First-principles data

Li$_2$YCuAs$_2$ [P3m1] / PBE / total magnetic moment per atom 0.00 Bohr magnetons per atom
A-site-ordered perovskite BaLaCo$_2$O$_6$ / r²SCAN / total magnetic moment per atom 0.50 Bohr magnetons per atom [observed: saturation moment per atom = 0.4 μB (5 K, SQUID magnetometry)]
ilmenite-type CaPbO$_3$ [R$\bar{3}$] / r2SCANh / total magnetic moment per atom 0.00 Bohr magnetons per atom
Li$_2$SnBr$_6$ [R$\bar{3}$] / vdW-DF3-opt2 / total magnetic moment per atom 0.00 Bohr magnetons per atom
Heusler Cu$_2$ZrAl / r²SCAN / total magnetic moment per atom 0.00 Bohr magnetons per atom
Zr$_6$SiSb$_2$ [P$\bar{6}$2m] / r²SCAN / total magnetic moment per atom 0.00 Bohr magnetons per atom
TlCrS$_2$ [R$\bar{3}$m] / PBE / total magnetic moment per atom 0.75 Bohr magnetons per atom [observed: TlCrS2 (phase not stated): saturation moment per atom = 0.497 μB (powder, 3 K)]
Cs$_2$Sn$_5$Xe$_3$S$_{10}$ [P$\bar{1}$] / r²SCAN / total magnetic moment per atom 0.00 Bohr magnetons per atom
NaTe$_3$ [P$\bar{3}$c1] / r2SCAN+rVV10 / total magnetic moment per atom 0.00 Bohr magnetons per atom
GdNbIr$_2$Sb$_2$ [I$\bar{4}$2d] / r²SCAN / total magnetic moment per atom 0.00 Bohr magnetons per atom
SrCo$_2$SbO$_6$ [P312] / r2SCAN+U (remark: the magnetic order is undecided) / total magnetic moment per atom 0.30 Bohr magnetons per atom
V$_2$OCl$_2$ [I4/mmm] / r2SCAN+rVV10 / total magnetic moment per atom 0.00 Bohr magnetons per atom
Ba$_2$AcBiO$_6$ [Fm$\bar{3}$m] / HSE06 / total magnetic moment per atom 0.00 Bohr magnetons per atom
K$_2$Tl$_2$Ni$_3$Cl$_{10}$ [I4/mmm] / r2SCAN+U / total magnetic moment per atom 0.00 Bohr magnetons per atom
Ba$_2$CuFeO$_6$ [P4/mmm] / r²SCAN / total magnetic moment per atom 0.37 Bohr magnetons per atom
U6Be2Al [P6/mmm] / r²SCAN / total magnetic moment per atom 0.00 Bohr magnetons per atom
CoCl$_2$·2H$_2$O [C2/m] / r2SCAN+U+rVV10 / total magnetic moment per atom 0.00 Bohr magnetons per atom [observed: saturation moment per atom = 0.3333 μB (in a saturating field, 4 K, magnetization)]
RbKAu$_2$Te$_2$ [Amm2] / r2SCAN+rVV10 / total magnetic moment per atom 0.00 Bohr magnetons per atom
Au$_3$SeCl [R3m] / r2SCAN+rVV10 / total magnetic moment per atom 0.00 Bohr magnetons per atom
LaNiGe [I4$_1$md] / r²SCAN / total magnetic moment per atom 0.00 Bohr magnetons per atom
MnV$_2$O$_7$ [P$\bar{1}$] / r2SCAN+U / total magnetic moment per atom 0.00 Bohr magnetons per atom
Co3Be4As [R-3m] / r²SCAN / total magnetic moment per atom 0.00 Bohr magnetons per atom
Zr$_3$Fe$_3$Ga$_2$Si [P$\bar{6}$2m] / PBE / total magnetic moment per atom 0.00 Bohr magnetons per atom
La$_2$InGe$_2$ [P4/mbm] / PBE / total magnetic moment per atom 0.00 Bohr magnetons per atom